Simulation summary

[r²SCAN] Ta₂O₅ (tantalum pentoxide) (C2/m), +2% (100) biaxial strain: lattice parameter a = 8.413 angstrom, b-axis length = 6.900 angstrom, c-axis length = 5.715 angstrom, density = 5.817 g/cm^3, average nearest-neighbour interatomic distance = 1.875 angstrom, d_min(Ta–first shell) = 1.845 angstrom; vs lab value: unstrained Ta2O5 (rhombic): density = 8.2 g/cm³
[HSE] Cd₃Se₂Te (P3m1): lattice parameter a = 4.444 angstrom, c-axis length = 21.78 angstrom, density = 5.551 g/cm^3, average nearest-neighbour interatomic distance = 2.689 angstrom, d_min(Cd–first shell) = 2.659 angstrom, maximum first-shell Cd–neighbour separation r_max = 2.844 angstrom
[GGA-PBEsol] TiCoCu intermetallic (Cmcm): lattice parameter a = 3.027 angstrom, b-axis length = 12.44 angstrom, c-axis length = 3.879 angstrom, density = 7.746 g/cm^3, average nearest-neighbour interatomic distance = 2.469 angstrom
[r²SCAN] CuAgGa₂Br₈ (copper silver gallium bromide) (C2), under 3 GPa: lattice parameter a = 7.725 angstrom, c-axis length = 7.834 angstrom, density = 4.923 g/cm^3, average nearest-neighbour interatomic distance = 2.362 angstrom, d_min(Ag–first shell) = 2.598 angstrom, maximum first-shell Ag–neighbour separation r_max = 2.626 angstrom
[r²SCAN] CGeSi₆Sn₄ (C2), +2.4% (001) biaxial strain: lattice parameter a = 5.786 angstrom, b-axis length = 17.49 angstrom, c-axis length = 5.534 angstrom, density = 4.318 g/cm^3, average nearest-neighbour interatomic distance = 2.324 angstrom, d_min(Sn–first shell) = 2.305 angstrom
[r²SCAN] zinc-blende magnesium sulfide: lattice parameter a = 5.662 angstrom, density = 2.062 g/cm^3, average nearest-neighbour interatomic distance = 2.452 angstrom, mean Mg–neighbor distance (4 nearest neighbors) = 2.452 angstrom; vs lab value: a = 5.62 Å (zincblende); MgS (Fm-3m): density = 2.68 g/cm³ (pycnometry)
[r²SCAN] In4Bi (P-3m1): lattice parameter a = 3.466 angstrom, c-axis length = 13.38 angstrom, density = 7.972 g/cm^3, average nearest-neighbour interatomic distance = 3.312 angstrom
[r²SCAN] Ga₂Na₂O₂SSe (Pm), -2% (001) biaxial strain: lattice parameter a = 5.534 angstrom, b-axis length = 3.660 angstrom, c-axis length = 7.382 angstrom, density = 3.648 g/cm^3, average nearest-neighbour interatomic distance = 2.087 angstrom, d_min(Na–first shell) = 2.331 angstrom
[r2SCAN+D3(BJ)] ordered Ge₀.₅Si₀.₅C (P-6m2), under 6 GPa: lattice parameter a = 3.124 angstrom, c-axis length = 6.190 angstrom, density = 3.958 g/cm^3, average nearest-neighbour interatomic distance = 1.804 angstrom, d_min(Ge–first shell) = 1.804 angstrom, maximum first-shell Ge–neighbour separation r_max = 1.804 angstrom
[r²SCAN] ZnGeN2 (R-3m): lattice parameter a = 2.957 angstrom, c-axis length = 15.09 angstrom, density = 7.236 g/cm^3, average nearest-neighbour interatomic distance = 2.078 angstrom, d_min(Ge–first shell) = 2.031 angstrom, maximum first-shell Ge–neighbour separation r_max = 2.031 angstrom
[HSE] K₃Cu₃P₂ (potassium copper phosphide) (R-3m), under 4 GPa: lattice parameter a = 5.511 angstrom, c-axis length = 19.50 angstrom, density = 3.594 g/cm^3, average nearest-neighbour interatomic distance = 2.614 angstrom, d_min(K–first shell) = 3.125 angstrom, maximum first-shell K–neighbour separation r_max = 3.618 angstrom; vs lab value: K3Cu3P2 (R-3m) at ambient pressure: a = 5.72, c = 19.93 Å (diffraction)
[r²SCAN] Zr₂TiCo₆Sn₃ intermetallic (Immm): lattice parameter a = 4.379 angstrom, b-axis length = 6.203 angstrom, c-axis length = 13.14 angstrom, density = 8.743 g/cm^3, average nearest-neighbour interatomic distance = 2.645 angstrom